DFT results

We ran PET-OMat-S (machine-learned potential) on Al$_{2}$In$_{3}$P$_{3}$Sb$_{2}$ (space group Imm2) and found that its bulk modulus B is 54 GPa.

We ran DFT-PBEsol on Ta$_{7}$Ge (space group I4/mmm) and found that its volume per atom is 17 Å³/atom.

We ran HSE06+D3 on C$_{13}$H$_{10}$N$_{4}$O$_{5}$ (space group C2) (biaxially strained by +3% in the (010) plane) and found that its unit-cell parameter a is 21.41 angstrom, its lattice parameter b is 4.598 angstrom, its lattice parameter c is 6.924 angstrom, its mass per unit volume is 1.531 g/cm3, its average nearest-neighbour interatomic distance is 1.148 angstrom and its shortest C–X distance (X in the first shell) is 1.080 angstrom. When C13H10N4O5 (C2) is measured, a = 20.95, b = 4.712, c = 6.715 Å (single crystal, single-crystal X-ray diffraction, on the paper's own axes).

When FeB2 (space group P6/mmm) (on the lattice of AlB2) is calculated with DFT-HSE06, the density of states within about 0.2 eV of the Fermi energy is 0.195 states/eV per atom, the degree of spin polarisation around E$_{F}$ is -55.91 % and the maximum spin magnetic moment on a single atom is 3.383 μB.

We ran DFT-r2SCAN on elpasolite GaKCs$_{2}$F$_{6}$ (+1% uniaxial strain parallel to [001]) and found that its strain energy per atom is 0.005 meV per atom and its applied uniaxial stress (σ > 0 for tension) is 0.631 GPa.

We ran DFT (LDA) on ScHf$_{3}$P$_{4}$ (space group P3m1) and found that its density of states within about 0.2 eV of the Fermi energy is 0.329 states/eV per atom.

We ran DFT-r2SCAN on SnPb$_{4}$Se$_{3}$Te$_{2}$ (space group R3m) (+1.5% (11$\bar{2}$0) biaxial strain, out-of-plane dimension fixed) (remark: doubtful: the cells may differ in a second way, such as a distortion that only some of them made, so their differences needn't come from the stated change) and found that its strain energy per atom is 0.794 meV per atom and its mean biaxial stress (tension positive) is 0.842 GPa.

We ran DFT-PBEsol on CSe$_{2}$ (carbon diselenide) (space group P4$_{2}$/mnm) (at a pressure of 2 GPa, P41212 starting geometry) and found that its theoretical bandgap energy is 1.4 eV.

When AlSiO$_{3}$ (space group P$\bar{3}$1m) (ε = +2% along [1$\bar{1}$00], all other strain components zero) is calculated with TASK (remark: doubtful), the effective mass of electrons is 1.21 m_0.

When Cd$_{7}$S$_{3}$Te$_{4}$ (space group R3m) is calculated with MACE-MPA-0 (machine-learned potential), the volume per atom is 32 Å³/atom.

We ran DFT (LDA) on AlCo$_{2}$AgTe$_{4}$ (space group I$\bar{4}$2m) (remark: not the ground state; doubtful) and found that its theoretical bandgap energy is 0.0 eV.

We ran SevenNet-l3i5 (machine-learned potential) on SbTaO4 (space group Cmc21) (remark: doubtful) and found that its heat of formation is -2.2 eV per atom.

We ran SevenNet-l3i5 (machine-learned potential) on Zn$_{5}$NiTi (space group P4/mmm) (biaxially strained by +0.8% in the (001) plane) and found that its volume per atom is 15 Å³/atom.

When MgSnBi2 (space group P4/mmm) is calculated with optB88-vdW, the volume per atom is 30 Å³/atom.

We ran DFT-r2SCAN on PtCo$_{3}$Fe$_{3}$Mn (space group P4mm) (remark: not the ground state) and found that its density of states within about 0.2 eV of the Fermi energy is 0.808 states/eV per atom, its degree of spin polarisation around E$_{F}$ is -61.25 % and its maximum spin magnetic moment on a single atom is 3.611 μB.

We ran PBEsol+SOC on Ga$_{2}$CoIr$_{2}$FeZr$_{2}$ (space group P$\bar{4}$m2) and found that its density of states within about 0.2 eV of the Fermi energy is 0.342 states/eV per atom, its maximum spin magnetic moment on a single atom is 0.970 μB and its max. abs. orbital moment on a single atom is 0.020 μB.

When USb2 (space group P4/nmm) is calculated with HSE12 (remark: not the ground state), the magnetic moment is 0.7 Bohr magnetons per atom.

We ran mBJ on ZrV$_{2}$MgO$_{6}$ (space group R3) (ISPIN = 1) and found that its theoretical bandgap energy is 0.0 eV.

We ran PBEsol+SOC on Fe4IrAl5 (space group P4/mmm) and found that its magnetic moment is 0.3 Bohr magnetons per atom.

We ran MGGAC on LaPt5 (space group R3m) and found that its density of states within about 0.4 eV of the Fermi energy is 0.796 states/eV per atom.

When Ag$_{2}$CoY$_{8}$ (space group C2/m) is calculated with DFT-r2SCAN, the heat of formation is -0.1 eV per atom.

We ran vdW-DF-cx on MoTaY$_{2}$CSi$_{2}$ (space group Cm) (fixed Y$_{2}$CrMoCSi$_{2}$ cell) and found that its density of states within about 0.2 eV of the Fermi energy is 0.427 states/eV per atom.

We ran AK13 on NbTl$_{2}$CsSe$_{4}$ (space group I$\bar{4}$2m) and found that its hole effective mass (harmonic mean over directions) is 0.828 m_0.

When BaB2HfO6 (space group R-3) is calculated with DFT-HSE06, the effective mass of electrons is 1.17 m_0.